{"formula": "spinel V2AlO4", "sg": "Fd-3m, no. 227", "case": "sheared by +2.25% between the [110] and [001] axes", "xc": "DFT-LDA", "average nearest-neighbor distance [Å]": 1.815, "smallest first-neighbour distance of vanadium [Å]": 2.010, "longest V–neighbour distance in the first coordination sphere [Å]": 2.018}
{"formula": "GaInN2", "sg": "R-3m", "case": "-3.6% biaxial strain in the (0001) plane", "xc": "GFN1-xTB (tight binding)", "volume [A^3/atom]": 12.1}
{"formula": "Ag5AuSn2", "sg": "Pmm2, no. 25", "xc": "PET-OMat-S (machine-learned potential)", "remark": "without LO-TO splitting", "ω_max(Γ) [cm-1]": 133}
{"formula": "BaMnSn2", "sg": "I4/mmm, no. 139", "xc": "DFT (PBE)", "DOS within ~0.2 eV of E_F [states/eV per atom]": 0.814, "largest single-site spin moment (m_max) [μB]": 3.347}
{"formula": "CaScMnO4", "sg": "P212121, no. 19", "xc": "PBE+U", "a [Å]": 5.645, "b [Å]": 6.692, "lattice parameter c [Å]": 10.09}
{"formula": "ZrMoCSi", "sg": "R3m", "xc": "SevenNet-l3i5 (machine-learned potential)", "volume [A^3/atom]": 14.5}
{"formula": "Sc5InN6", "sg": "C2/m", "case": "-1.6% biaxial strain in the (001) plane", "xc": "DFT (PBE)", "energy difference ΔE with respect to the unstrained lattice [meV/atom]": 8.056, "direction-averaged in-plane stress σ_ip (positive for tension) [GPa]": -6.898}
{"formula": "D019 Ti3Ga", "sg": "P63/mmc", "case": "+0.75% uniaxial strain along [11-20]", "xc": "DFT (PBEsol)", "energy difference ΔE with respect to the unstrained lattice [meV/atom]": 0.206, "σ (uniaxial, tension positive) [GPa]": 0.784}
{"formula": "ordered In0.5Al0.5P0.5As0.5", "sg": "Pmm2, no. 25", "case": "uniaxial strain ∥ [001]: -0.5%", "xc": "HSE06@PBE", "calculated electronic band gap [eV]": 1.81}
{"formula": "double perovskite Ba2ScNbO6", "sg": "Fm-3m", "xc": "DFT (PBE)", "calculated electronic band gap [eV]": 2.72}
{"formula": "HfZr3O8", "sg": "Amm2", "xc": "r2SCAN meta-GGA", "calculated electronic band gap [eV]": 4.68}
{"formula": "cubic strontium titanium oxide", "sg": "Pm-3m, no. 221", "experimental value": "smallest direct gap 3.75 eV (cubic perovskite, Γ-Γ)", "xc": "r2SCAN+rVV10", "calculated lowest direct bandgap [eV]": 2.600}
{"formula": "delafossite CuInO2", "sg": "R-3m", "experimental value": "volume 13.60 Å³/atom (diffraction)", "xc": "MACE-MPA-0+D3(BJ) (machine-learned potential)", "volume [A^3/atom]": 14.0}
{"formula": "LaTaO4", "sg": "P-4m2", "experimental value": "LaTaO4 (Cmc21): volume 13.63 Å³/atom (diffraction)", "xc": "DFT (PBE)", "volume [A^3/atom]": 12.8}
{"formula": "GaYO3", "sg": "R-3c, no. 167", "xc": "revPBE", "remark": "doubtful: it includes the strain energy of another functional's geometry", "formation energy [eV per atom]": -2.47}
{"formula": "K2HgSnCl6", "sg": "P4/mmm, no. 123", "xc": "DFT-LDA", "remark": "doubtful: it includes the strain energy of another functional's geometry", "formation energy [eV per atom]": -1.35}
{"formula": "SnWO5", "sg": "Pm, no. 6", "case": "(001) plane strained biaxially by +1.6%, remaining dimensions unchanged", "xc": "DFT (PBE)", "directionally averaged hole effective mass (harmonic mean) [m0]": 2.117}
{"formula": "YTaBr2Cl6", "sg": "P1, no. 1", "case": "+1% axial strain along [001] at fixed cross-section", "xc": "PBE+D3(BJ)", "remark": "doubtful", "directionally averaged hole effective mass (harmonic mean) [m0]": 2.481}
{"formula": "TiTaHfCo9", "sg": "P4mm, no. 99", "xc": "SevenNet-0 (machine-learned potential)", "remark": "without LO-TO splitting", "ω_max(Γ) [cm-1]": 243}
{"formula": "In2Ga4Sb3As3", "sg": "P3m1, no. 156", "xc": "DFT (PBE)", "volume [A^3/atom]": 28.9}
{"formula": "ordered AlP0.5As0.5", "sg": "P3m1, no. 156", "case": "uniaxial strain ∥ [0001]: +1%", "xc": "GFN1-xTB (tight binding)", "energy difference ΔE with respect to the unstrained lattice [meV/atom]": 0.742, "σ (uniaxial, tension positive) [GPa]": 1.091}
{"formula": "Ru3Pt", "sg": "Pmm2, no. 25", "xc": "DFT-LDA", "DOS within ~0.2 eV of E_F [states/eV per atom]": 1.005, "average v_F [10⁵ m/s]": 4.060}
{"formula": "SnBiSbTe4", "sg": "I-4m2", "xc": "rSCAN", "remark": "doubtful: it includes the strain energy of another functional's geometry", "formation energy [eV per atom]": -0.10}
{"formula": "FeNbSe4", "sg": "Cm, no. 8", "case": "under biaxial strain of +1% in the (100) plane", "xc": "PBE+D3(BJ)", "volume [A^3/atom]": 19.9}
{"formula": "LiMgPtSn", "sg": "F-43m, no. 216", "xc": "DFT (PBE)", "c44 [GPa]": 70.02, "isotropic Poisson ratio (VRH)": 0.294, "longitudinal sound velocity v_l (polycrystalline) [km s⁻¹]": 4.187, "isotropic aggregate V_S [km s⁻¹]": 2.260, "elastic Debye temperature θ_D [K]": 290.3}
{"formula": "SnGeO4", "sg": "P321", "case": "at 0.5 GPa", "xc": "MACE-MPA-0 (machine-learned potential)", "volume [A^3/atom]": 20.8}
{"formula": "HfPtS2Se2", "sg": "Pm, no. 6", "xc": "PET-OMat-S+D3(BJ) (machine-learned potential)", "formation energy [eV per atom]": -0.90}
{"formula": "ordered CdS0.75Se0.25", "sg": "C2/m, no. 12", "case": "under biaxial strain of -1.5% in the (001) plane", "xc": "PBE+D3", "calculated electronic band gap [eV]": 0.00}
{"formula": "ordered Na0.5Li1.5S", "sg": "Fd-3m, no. 227", "xc": "MACE-MPA-0 (machine-learned potential)", "volume [A^3/atom]": 17.4}
{"formula": "Co3Cu", "sg": "P4/mmm", "xc": "DFT (PBEsol)", "unscreened plasma frequency along c [eV]": 5.867, "direction-averaged ρλ [10⁻¹⁶ Ω m²]": 6.228, "ρ_0λ within the basal plane [10⁻¹⁶ Ω m²]": 5.618, "bulk resistivity × MFP, c direction [10⁻¹⁶ Ω m²]": 7.957}
{"formula": "Ru2Cu", "sg": "I4/mcm, no. 140", "case": "using the Co2Cu cell parameters", "xc": "DFT (PBE)", "average nearest-neighbor distance [Å]": 2.321, "average Ru-site bond length (5 nearest neighbors) [Å]": 2.407}
{"formula": "LaYSc2O6", "sg": "P-3m1", "case": "+2% biaxial strain in the (10-10) plane", "xc": "DFT (PBE)", "conduction-band effective mass [m0]": 0.98}